How well do first-principles methods describe Cd5V3O(PO4)6 (C2/c)?

Volume
- experiment: 11.98 Å³/atom (diffraction)
- calculated, r²SCAN+U: 12.07 Å³/atom